With PBE+D3(BJ), we obtain for NbSSe (space group P-3m1) a computed band gap of 0.00 eV. Calculations on Nb2CN (space group No. 44) with optB86b-vdW yield a computed band gap of 0.00 eV. With hybrid DFT (HSE06), we obtain for TiZrO4 (space group P21/c) a computed band gap of 3.73 eV. When TiZrO4 (alloy, Pbcn) is measured, the band gap is 3.65 eV (diffuse reflectance at room temperature). With HSE06@PBE, we obtain for a (010)-oriented surface of HZO (space group No. 59) (3.6 Å film) a computed band gap of 5.53 eV.